DFT results

| crystal | space group | system | functional | remark | result | observed |
|---|---|---|---|---|---|---|
| MgSc2Zn | P4mm | - | PBEsol | - | intrinsic resistivity at 300 K 42.5 μΩ cm | - |
| AlGaPd₂ | No. 123 | - | PBEsol | - | min. optical phonon freq. at Γ (imag. as negative) 86.43 1/cm | - |
| BaGeNi | No. 129 | - | HSE06 | - | DOS near EF (about ±0.2 eV) 0.574 states/eV per atom | - |
| In2Al5Sb4As3 | R3m | at 3 GPa | HSE06 | without LO-TO splitting | highest optical phonon frequency at Γ 390 1/cm | - |
| Cs₃IO | No. 221 | - | r2SCAN | - | harmonic mean of the directional hole effective masses 0.998 m_0 | - |
| AgCNO | No. 11 | - | rVV10 | - | computed energy gap 2.82 eV | - |
| Mg4Cu3AgAl4 | P2/m | - | r2SCAN+rVV10 | - | enthalpy of formation -0.17 eV atom⁻¹ | - |
| InIrRhZr | No. 119 | - | HSE06 | - | DOS near EF (about ±0.2 eV) 0.205 states/eV per atom; average electron speed at the Fermi level 8.982 10⁵ m/s | - |
| Br₆Ca₂KNa | No. 146 | - | r2SCAN | - | harmonic mean of the directional hole effective masses 1.153 m_0 | - |
| B₄ScTi | No. 191 | (1+1) SL | PET-OMAD-S (machine-learned potential) | - | single-crystal elastic constant C44 201.1 GPa; isotropic Poisson ratio (VRH) 0.113; isotropic aggregate VP 10.78 km/s; transverse acoustic velocity vT in polycrystalline form 7.123 km/s; θD from elastic constants 1113 K | Sc0.5Ti0.5B2 (alloy, P6/mmm): Debye temperature = 1060 K (calorimetric) |
| GaMoNbTi | No. 35 | - | r2SCAN+SOC | - | mean atomic volume 16.1 Å³ per atom | - |
| AuBaPSr | No. 216 | - | PET-MAD-S 1.6 (machine-learned potential) | - | Voigt–Reuss–Hill shear modulus 23.60 GPa; aggregate Young's modulus Y (VRH) 60.19 GPa; single-crystal elastic constant C11 97.06 GPa; single-crystal elastic constant C12 18.36 GPa; single-crystal elastic constant C44 16.55 GPa; isotropic Poisson ratio (VRH) 0.275 | - |
| GaPdSc | No. 187 | - | PET-OMat-S (machine-learned potential) | - | bulk modulus B 95 GPa | - |
| AsGaInP | No. 160 | - | r2SCAN | without LO-TO splitting | highest optical phonon frequency at Γ 358 1/cm | - |
| Au₂BaSe₄Sn | No. 23 | - | PET-MAD-S 1.6 (machine-learned potential) | - | mean atomic volume 29.2 Å³ per atom | - |
| MgS₄W | No. 13 | - | PET-OMAD-S (machine-learned potential) | - | min. optical phonon freq. at Γ (imag. as negative) 50.57 1/cm | - |
| ScLiSe2 | P-3m1 | - | HSE06 | - | enthalpy of formation -1.81 eV atom⁻¹ | - |
| AlAs₃BGa | No. 156 | -1.5% biaxial strain parallel to (0001) | r2SCAN | - | lattice parameter along the a axis 3.751 Å; unit cell dimension c 9.521 Å; density ρ 4.756 g/cm^3; average nearest-neighbour interatomic distance 2.255 Å; shortest center-to-vertex distance in the As coordination polyhedron 2.080 Å; longest As–X distance (X = first-shell neighbor) 2.439 Å | - |
| r-BN | No. 160 | under 4.5 GPa pressure | r2SCAN+rVV10 | - | min. optical phonon freq. at Γ (imag. as negative) 740.9 1/cm; c-axis lattice thermal conductivity at 300 K 30.10 W/mK | BN (P63/mmc) at ambient pressure: thermal conductivity = 4.8 W/(m K) (along c, 295 K, time-domain thermoreflectance) |
| H₄I₃NSn | No. 146 | cell parameters taken from H₄SnNBr₃ | HSE06 | - | computed energy gap 1.17 eV | - |
| LaSiZn₃ | No. 107 | - | PBEsol+D3(BJ)+SOC | - | DOS near EF (about ±0.2 eV) 0.287 states/eV per atom | - |
| PbS₂Te₂Zn₃ | No. 160 | - | r2SCAN | - | density ρ 5.587 g/cm^3; average nearest-neighbour interatomic distance 2.529 Å; lattice parameter along the a axis 4.047 Å; unit cell dimension c 45.42 Å; mean bond length between the Pb site and its 4 nearest neighbours 3.126 Å | - |
| NTa₂Ti | No. 129 | - | PET-OMAD-S (machine-learned potential) | - | Voigt–Reuss–Hill shear modulus 68.57 GPa; aggregate Young's modulus Y (VRH) 184.5 GPa; single-crystal elastic constant C11 273.0 GPa; single-crystal elastic constant C12 145.4 GPa; single-crystal elastic constant C13 161.2 GPa; single-crystal elastic constant C33 311.4 GPa | - |
| Ti2PdPtZn2In2 | P-4m2 | - | PBEsol | without LO-TO splitting | highest optical phonon frequency at Γ 237 1/cm | - |